Calculated properties

With r2SCAN meta-GGA, we obtain for Eu2N2Pt (I4/mmm, #139) a cell volume per atom of 16.4 A^3/atom.
With r2SCAN meta-GGA, we obtain for KLaMo2O8 (P-3m1) a cell volume per atom of 20.1 A^3/atom.
In the lab, C3H6ClN3 (P21/c) shows a volume of 10.74 Å³/atom (293 K, diffraction). With r2SCAN+rVV10, we obtain for C3H6ClN3 (P2_1/c, #14) a cell volume per atom of 10.2 A^3/atom.
Calculations on FeNi6Pt12 (R-3, #148) with r2SCAN meta-GGA yield a cell volume per atom of 13.9 A^3/atom.
With r2SCAN meta-GGA, we obtain for Nb2Mn3Al (P63/mmc) a cell volume per atom of 14.8 A^3/atom.
With r2SCAN+rVV10, we obtain for Rb3Cl2F (Immm) a cell volume per atom of 30.4 A^3/atom.
With r2SCAN+U, we obtain for Cl8CrIn3Li3 (C2/m, #12) a cell volume per atom of 24.2 A^3/atom.
Calculations on CaMgRh (Pnma) with r2SCAN meta-GGA yield a cell volume per atom of 21.0 A^3/atom.
Calculations on ScZrFe2Si2C (Cm) with r2SCAN meta-GGA yield a cell volume per atom of 13.6 A^3/atom.
Experimentally, Na2Cu3(SeO3)4·4H2O (P21/c) has a volume of 11.22 Å³/atom (296 K, diffraction). With r2SCAN+U, we obtain for Na2Cu3(SeO3)4·4H2O (P2_1/c, #14) a cell volume per atom of 11.1 A^3/atom.
Calculations on AsCa2Pt2 (Immm, #71) with r2SCAN meta-GGA yield a cell volume per atom of 20.9 A^3/atom.
With r2SCAN+rVV10, we obtain for Cl2PdS (P-1, #2) a cell volume per atom of 22.2 A^3/atom.
Calculations on ordered Ca4Sb0.5As2.5 (I-4, #82) with r2SCAN+rVV10 yield a cell volume per atom of 25.8 A^3/atom.
With r2SCAN meta-GGA, we obtain for Am3BiO3 (C2/m, #12) a cell volume per atom of 20.7 A^3/atom.
Calculations on Cr3Mo2W (Cmmm, #65) with r2SCAN meta-GGA yield a cell volume per atom of 13.6 A^3/atom.
With r2SCAN meta-GGA, we obtain for AcGa2PdPt2 (P-3m1, #164) a cell volume per atom of 19.6 A^3/atom.